Computed values

When the (110) surface plane of CoNiAl2 (space group P4/mmm, No. 123) (4.0 Å thick layer) is calculated with CHGNet 0.3.0 (machine-learned potential), the γ_surf is 1.30 J/m^2.
We ran GGA-PBE on Cd5SSe2Te2 (space group R3m, No. 160) and found that its K_0 is 41 GPa.
When the (010) surface of TaVO5 (space group P21/m) (3.7 Å film) is calculated with r²SCAN, the E_vac − E_VBM is 7.20 eV.
We ran HSE06@PBE on a two-dimensional structure of SrBiS2F (space group P4/nmm, No. 129) (1-layer slab) and found that its E_vac − E_VBM is 5.37 eV.
When Ge substituting for Pb in rock-salt PbSe (space group Fm-3m) (1 in 16) is calculated with r²SCAN (remark: doubtful), the substitution energy is 1.21 eV.
We ran r²SCAN+D4 on La incorporated on the Sr sublattice (La(Sr)) in cotunnite-type SrH2 (1 out of 8) (remark: doubtful) and found that its net spin magnetisation per cell is 0.276 μ_B and its largest atomic spin magnetic moment is 0.056 μ_B.
We ran GGA-PBEsol on ZrTiO4 (space group Pc, No. 7) and found that its volume per atom is 10.9 Å³ per atom.
We ran r²SCAN on Li substituting for Pd (next to 4 Mn, 4 Ni and 4 Pd) in MnFePd3Ni3 (space group Pmmm) (8.33% Li) and found that its unit cell dimension a is 3.705 Å, its b is 3.721 Å, its lattice parameter c is 7.441 Å, its average distance from the dopant site to its 12 nearest neighbors is 2.679 Å and its change in average atomic volume is -0.532 %.
When the (110) surface plane of ZnSnSb2 (space group I-42d, No. 122) (4.4 Å thick layer) is calculated with SCAN (remark: doubtful: it includes the strain energy of another functional's geometry), the γ_surf is 0.48 J/m^2.
We ran DFT-LDA on the (110) surface plane of NaAlAsI (space group Fmmm, No. 69) (8.8 Å thick layer) and found that its E_vac − E_VBM is 4.50 eV.
When BaSrZrTiO6 (space group Pmmm, No. 47) is calculated with GGA-PBEsol, the hole conductivity effective mass (directional harmonic mean) is 1.235 mₑ and the maximum phonon frequency at Γ (simulation cell) is 778.4 cm-1.
We ran HSE on AlGa3PBi2Sb (space group Cm, No. 8) and found that its theoretical VBM–CBM gap is 0.34 eV.
We ran DFT-LDA on Sn3PbSe2Te2 (space group I4/mmm, No. 139) and found that its volume per atom is 28.4 Å³ per atom.
When a (010) film of TaTiSi2 (about 10 Å thick (on the ordered crystal's own axes), with V for the outermost Ta) is calculated with r²SCAN, the work function φ is 4.21 eV.
When a two-dimensional structure of Pd3P2S8 (space group P-3m1, No. 164) (1-layer slab) is calculated with PBE+D3(BJ), the ΔH_f is -0.28 eV atom⁻¹.
We ran HSE06+D3(BJ) on the (010) surface of BiSbSTe2 (space group Cm) (8.4 Å film) and found that its theoretical VBM–CBM gap is 0.99 eV.
We ran DFT-LDA on a two-dimensional structure of MoReSe4 (space group Pmma, No. 51) (1-layer slab) and found that its theoretical VBM–CBM gap is 0.00 eV.
When C substituting for N (site 2 of 4) in InGa5N6 (space group R3) (1 in 12) is calculated with PBE+D3(BJ) (remark: doubtful: it includes the strain energy of another functional's geometry), the substitution energy is 3.28 eV.
When the (100) surface plane of polar orthorhombic HfO2 (space group Pca21, No. 29) (5.2 Å thick layer) is calculated with AM05 (remark: doubtful: it includes the strain energy of another functional's geometry), the γ_surf is 1.34 J/m^2.
We ran PBE0@PBE on the (11-20) surface plane of greenockite (CdS) (6.3 Å thick layer) and found that its E_vac − E_VBM is 7.13 eV. As measured, CdS (P63mc) has an ionisation energy of 7.26 eV (photoemission).
When Sn2SiGeO8 (space group Immm, No. 71) is calculated with SevenNet-l3i5 (machine-learned potential), the volume per atom is 10.6 Å³ per atom.
We ran r²SCAN on the (11-20) surface plane of CuInO2 (space group R3m, No. 160) (3.4 Å thick layer) and found that its E_vac − E_CBM is 4.17 eV.
When the (11-20) surface plane of Ga3AlN4 (space group P3m1, No. 156) (6.3 Å thick layer) is calculated with PBE0@PBE, the E_vac − E_VBM is 7.13 eV.
When the (010) surface plane of M'-YTaO4 (16.3 Å thick layer) is calculated with PW91, the E_vac − E_VBM is 7.40 eV.